We ran HISS on C1 Ge3 Si6 (space group No. 8) and found that its volume is 18.5 Å³ per atom.
When B2 CoFe (space group No. 221) is calculated with r²SCAN, the volume is 11.4 Å³ per atom. Experiment gives it a volume of 11.66 Å³/atom (diffraction).
When B4 N1 P3 (space group No. 44) (+2% biaxial strain in the (010) plane) is calculated with GW (G₀W₀@HSE06), the calculated band gap is 1.17 eV.
We ran vdW-DF-cx on S1 Te2 Zr1 (space group No. 11) (on the lattice of TiTe2S) and found that its density of states within about 0.2 eV of the Fermi level is 0.203 states/eV per atom.
We ran r²SCAN on Cd2Hg3S3Se2 (space group Imm2) (remark: doubtful: the gap is so narrow that the bands may be inverted) and found that its mean electron mass is 0.03 electron masses.
We ran LDA on 2H-WSe₂ (+4.5% shear strain between [1-100] and [11-20]) and found that its lowest optical phonon at the zone centre (negative if imaginary) is 24.61 cm⁻¹.
When Pt2 Se4 Te2 Zr1 (space group No. 164) is calculated with r2SCAN+rVV10, the volume is 24.1 Å³ per atom.
When Ge5 Sn1 (space group No. 156) (at 4.5 GPa) is calculated with PBEsol, the density of states within about 0.2 eV of the Fermi level is 0.045 states/eV per atom.
When Ga1 In1 O6 Sn1 Sr1 (space group No. 146) (on the lattice of SrAlInSnO6) is calculated with r²SCAN, the static permittivity is 11.6.
When Au1 Pt1 (space group No. 129) (4 + 4 superlattice) is calculated with PBEsol, the resistivity from phonons at 300 K (in the basal plane) is 9.480 μΩ cm, the resistivity from phonons at 300 K (along c) is 13.82 μΩ cm, the electron-phonon coupling constant λ is 0.358 and the electrons' mean free path at 300 K is 11.21 nm. Experiment gives Au0.5Pt0.5 (alloy) a resistivity of 43.5 μΩ cm (quenched single-phase solid solution, approximate maximum near 50% Au).
When CsVOBrCl3 (space group P1) (-2% biaxial strain in the (100) plane) is calculated with LDA, the volume is 24.6 Å³ per atom.
We ran LDA on YZrCu2Sn2 (space group P-6m2) and found that its density of states within about 0.2 eV of the Fermi level is 0.359 states/eV per atom.
When anatase (TiO₂) (+0.75% uniaxial strain along [100]) is calculated with PET-MAD-S 1.6+D3(BJ) (machine-learned potential), the energy relative to the unstrained cell is 0.418 meV/atom and the uniaxial stress, positive in tension is 1.686 GPa.
When Cd1 Mg1 Sb4 Si2 (space group No. 82) is calculated with PBEsol, the elastic Debye temperature is 228.8 K.
When K1 Li2 S4 Sb1 (space group No. 121) is calculated with HSE06, the calculated band gap is 3.40 eV.
When ordered AlP₀.₂₅As₀.₇₅ (space group No. 38) is calculated with SCAN0, the calculated smallest direct gap is 2.958 eV.
When La6 S1 Sb3 Se2 (space group No. 12) (-1.5% uniaxial strain along [010]) is calculated with HSE06, the density of states within about 0.4 eV of the Fermi level is 0.345 states/eV per atom, the energy relative to the unstrained cell is 3.585 meV/atom and the uniaxial stress, positive in tension is -2.550 GPa.
When As4 B3 Sb1 (space group No. 115) is calculated with HSE06, the energy of formation is 0.12 eV per atom.
We ran SCAN on Al2 B1 La1 Pt2 (space group No. 123) (remark: doubtful: it includes the strain energy of another functional's geometry) and found that its energy of formation is -0.85 eV per atom.
When C1 Li1 Ni1 Rh2 (space group No. 123) is calculated with r²SCAN, the lowest optical phonon at the zone centre (negative if imaginary) is -88.45 cm⁻¹.
We ran PBEsol on ZrTa2W (space group P4/mmm) and found that its lowest optical phonon at the zone centre (negative if imaginary) is 80.16 cm⁻¹, its resistivity from phonons at 300 K (in the basal plane) is 24.68 μΩ cm, its resistivity from phonons at 300 K (along c) is 41.07 μΩ cm, its electron-phonon coupling constant λ is 1.056 and its electrons' mean free path at 300 K is 2.668 nm.
We ran HSE06+D3(BJ) on InAlS3 (space group Cmc21) and found that its bulk modulus is 47 GPa.
When cubic double perovskite Sr₂AlTaO₆ (at 8 GPa) is calculated with HSE06, the calculated band gap is 5.27 eV.
When Mg3 O8 V2 (space group No. 64) is calculated with PBEsol, the volume is 11.0 Å³ per atom.